Calculated properties

| formula | space group | system | expt. | theory | remark | result |
|---|---|---|---|---|---|---|
| rhombohedral BaPdCdGa | R3m, rhombohedral | +2% [0001] uniaxial strain, lateral dimensions fixed | - | r2SCAN+SOC | - | density of states within about 0.2 eV of the Fermi level 0.575 states/eV per atom; mean Fermi velocity 5.139 10⁵ m/s; energy relative to the unstrained cell 1.741 meV/atom; uniaxial stress, positive in tension 1.077 GPa |
| rhombohedral Zn5Se2Te3 | R3m, rhombohedral | - | - | PBEsol | - | lowest optical phonon at the zone centre (negative if imaginary) 29.85 cm⁻¹; mean lattice thermal conductivity at 300 K 9.302 W/(m K); lattice thermal conductivity across the c axis at 300 K 10.06 W/(m K); mean lattice thermal conductivity at 300 K with a single isotope of each element 9.643 W/(m K) |
| tetragonal NbRuNiAl | I-4m2, tetragonal | at 8 GPa | - | HSE06 | without LO-TO splitting | highest zone-center phonon frequency 362 cm⁻¹ |
| trigonal SrMgCd2Zn2 | P-3m1, trigonal | - | - | optB88-vdW | - | formation energy -0.25 eV per atom |
| monoclinic KMnO2 | P2/c, monoclinic | - | - | HSE06 | - | net magnetic moment 0.00 μB per atom |
| trigonal B4P3Sb | P3m1, trigonal | - | - | MACE-MPA-0 (machine-learned potential) | without LO-TO splitting | highest zone-center phonon frequency 618 cm⁻¹ |
| tetragonal Mg3Sc2Fe | P4/mmm, tetragonal | - | - | MACE-MPA-0 (machine-learned potential) | - | elastic constant C44 34.90 GPa; Poisson's ratio (Hill average) 0.259; longitudinal speed of sound in a polycrystal 5.640 km/s; transverse speed of sound in a polycrystal 3.218 km/s; elastic Debye temperature 387.7 K |
| hexagonal Hf2S | P6_3/mmc, hexagonal | uniaxial [11-20] strain of +1.2% | - | r2SCAN | without LO-TO splitting | highest zone-center phonon frequency 315 cm⁻¹ |
| tetragonal Ti2W2N3 | I4/mmm, tetragonal | - | - | r2SCAN | - | formation energy -1.10 eV per atom |
| rhombohedral CoPdGe4 | R-3m, rhombohedral | -3% biaxial strain parallel to (0001), zero out-of-plane strain | - | PBEsol | - | lowest optical phonon at the zone centre (negative if imaginary) 64.52 cm⁻¹ |
| BaSi6N8O | Imm2 | at 6 GPa | - | r2SCAN+SOC | - | volume 11.6 Å³ per atom |
| monoclinic MgZnSeTe | Cc, monoclinic | - | - | SCAN | doubtful: it includes the strain energy of another functional's geometry | formation energy -0.90 eV per atom |
| monoclinic Ba2La2Ag2SeS5 | Cm, monoclinic | - | - | r2SCAN | - | mean electron effective mass 0.50 electron masses |
| hexagonal Sc4InAl | P-6m2, hexagonal | applied [0001]–[1-100] shear of +1.5% | - | BEEF-vdW | - | density of states within about 0.2 eV of the Fermi level 1.392 states/eV per atom; energy relative to the unstrained cell 0.693 meV/atom; shear stress 0.663 GPa |
| monoclinic AuGeAs | C2, monoclinic | - | - | PBEsol | - | highest zone-centre vibration of the computed cell 260.1 cm⁻¹ |
| orthorhombic La2RuCuZn4 | Amm2, orthorhombic | - | - | optB86b-vdW | - | density of states within about 0.2 eV of the Fermi level 0.554 states/eV per atom |
| orthorhombic Zr2Zn3Si | Pmm2, orthorhombic | - | - | SG4 | - | volume 16.3 Å³ per atom |
| tetragonal Co4Rh | I4/m, tetragonal | -1% biaxial strain parallel to (001) | - | SevenNet-l3i5 (machine-learned potential) | without LO-TO splitting | highest zone-center phonon frequency 276 cm⁻¹ |
| h-BN | - | applied [11-20]–[0001] shear of +2.4% | unstrained BN (hexagonal, P63/mmc): exciton binding energy 130 meV, or 0.13 eV, refractive index 1.8 | G0W0+BSE | - | binding energy of the lowest direct exciton 0.778 eV; energy of the lowest bright exciton 5.719 eV; refractive index at 589 nm with excitons 2.103 |
| L12 Fe3Pt | Pm-3m | +2.4% biaxial strain in the (110) plane, other dimensions held | unstrained Fe3Pt (Pm-3m): ordered moment 2.7 μB (for Fe) | r2SCAN | - | density of states within about 0.2 eV of the Fermi level 0.866 states/eV per atom; mean Fermi velocity 2.988 10⁵ m/s; spin polarisation near the Fermi level -78.46 %; largest spin moment on one atom 3.172 μB; energy relative to the unstrained cell 13.74 meV/atom; mean in-plane stress, positive in tension 6.759 GPa |
| tetragonal ScBiO2I2 | P4mm, tetragonal | - | - | r2SCAN+D3(BJ) | without LO-TO splitting | highest zone-center phonon frequency 494 cm⁻¹ |
| orthorhombic CBrN | Pmmn, orthorhombic | at 2 GPa | - | rVV10 | - | lowest optical phonon at the zone centre (negative if imaginary) 73.41 cm⁻¹ |
| tetragonal W2Mo2SiGe7 | I4mm, tetragonal | - | - | r2SCAN | - | density 10.22 g/cm³; mean distance to the nearest neighbour 2.651 Å; lattice constant a 4.679 Å; lattice constant c 16.27 Å; mean distance from Ge to its 10 nearest neighbours 2.712 Å; mean distance from Si to its 10 nearest neighbours 2.692 Å |
| monoclinic LaIn2BiTe4 | P2/m, monoclinic | - | - | BEEF-vdW | - | formation energy -0.68 eV per atom |